Calculated properties

As measured, unstrained WO3 (P21/c) has a volume of 13.22 Å³/atom (diffraction). When tungstic oxide (WO3) [Pm-3m, cubic] (-1.5% biaxial strain in the (001) plane) is calculated with PBEsol, the volume is 13 Å³/atom.
Measurements on Si3N4 (amorphous) find an electronic permittivity of 3.8. We ran r²SCAN on spinel trisilicon tetranitride and found that its mean electronic relative permittivity is 4.912.
When TiTl2F6 [P-3m1, trigonal] is calculated with r²SCAN, the theoretical smallest direct gap is 4.140 eV.
When In [P63/mmc] is calculated with LDA (remark: doubtful), the density of states within about 0.2 eV of the Fermi level is 0.456 states/eV per atom and the mean Fermi velocity is 10.18 10⁵ m/s.